| Formula | Symmetry | System | observed | Theory | Remark | Result |
|---|---|---|---|---|---|---|
| FeMnCo2Ni8 | P-31m, #162 | - | - | MEAM (force field) | - | Voigt–Reuss–Hill shear modulus 83.86 GPa; polycrystalline Young's modulus (Hill) 219.2 GPa; stiffness matrix element C11 307.6 GPa; stiffness matrix element C12 140.6 GPa; stiffness matrix element C13 115.9 GPa; stiffness matrix element C33 339.7 GPa |
| beta-NaFeO2-type magnesium silicon nitride | - | ruthenium substituting for silicon, 1 out of 8 | undoped MgSiN2 (wurtzite-type superstructure, orthorhombic, Pna21): band gap 5.6 eV (powder, X-ray absorption and emission spectroscopy) | HSE | - | calculated widest DOS gap near the Fermi level EF 2.405 eV; calculated E_LUMO − E_HOMO 2.405 eV |
| Rh4CoNi4(110) surface | I4/mmm, #139 | d_slab = 10.8 Å | - | GGA-PBEsol | doubtful | net spin moment 0.78 Bohr magnetons per atom |
| Cd10SSe5Te4 | P1, #1 | arsenic substituting for tellurium (site 1 of 4), 1 out of 8 | - | r²SCAN | - | unit-cell parameter a 4.405 angstrom; b 7.640 angstrom; cell parameter along the c axis 18.33 angstrom; ⟨d⟩ from the doped site to its 4 NNs 2.598 angstrom; lattice volume change on a per-atom basis -1.217 % |
| Y6Al2C(111) surface | Fm-3m, #225 | d_slab = 11.1 Å | - | GGA-PBEsol | - | surface energy γ 1.10 J m⁻² |
| Pt2B | - | (10-11) film, about 10 Å thick | - | GGA-PBEsol | - | unit-cell parameter a 2.898 angstrom; b 21.29 angstrom; average nearest-neighbor distance ⟨dNN⟩ 2.102 angstrom; distance between the outermost atomic planes 8.596 angstrom |
| Hg2Zn3Se3Te2 | Cm | (010) surface, 4.2 Å film | - | N12-SX | - | valence band maximum below the vacuum level 5.75 eV |
| Au5Ag | P4/mmm, #123 | - | - | r²SCAN | - | unit-cell parameter a 2.923 angstrom; cell parameter along the c axis 12.27 angstrom |
| CoZnSn | Ama2, #40 | - | - | LDA | doubtful: it includes the strain energy of another functional's geometry | E_form 0.00 eV per atom |
| rock-salt thorium mononitride | Fm-3m, #225 | - | - | r2SCAN+SOC | - | DOS within ~0.2 eV of EF 0.470 states/eV per atom; Fermi-surface average of vF 7.377 10⁵ m/s |
| LaFe5Al7 | C2, #5 | lead substituting for aluminum (next to 7 Al, 6 Fe and 1 La), 1 out of 14 | - | r²SCAN | doubtful: it includes the strain energy of another functional's geometry | substitution energy 1.34 eV |
| ZrTiSn2Se8 | P3m1, #156 | neutral selenium vacancy (site 8 of 8), 48-atom host supercell, chemical potentials taken from the elemental phases | - | r2SCAN+D3(BJ)-ATM | - | defect formation energy 3.66 eV |
| IrSbP | P21/c | - | - | GGA-PBEsol | without LO-TO splitting | highest-frequency Γ mode without LO–TO splitting 469 cm-1 |
| Mg2Ni3As | R-3m | neutral As-on-Ni antisite, 24-atom cell | - | revTPSS | - | DOS within ~0.4 eV of EF 0.461 states/eV per atom |
| NbMo5(010) surface | C2/m, #12 | d_slab = 8.9 Å | - | WC | doubtful: it includes the strain energy of another functional's geometry | surface energy γ 3.11 J m⁻² |
| HfTiN2Se | C2/m, #12 | - | - | r²SCAN | - | DOS within ~0.4 eV of EF 0.076 states/eV per atom; mixing enthalpy with respect to P-3m1 Ti2N2Se and P-3m1 Hf2N2Se 19.36 meV/atom |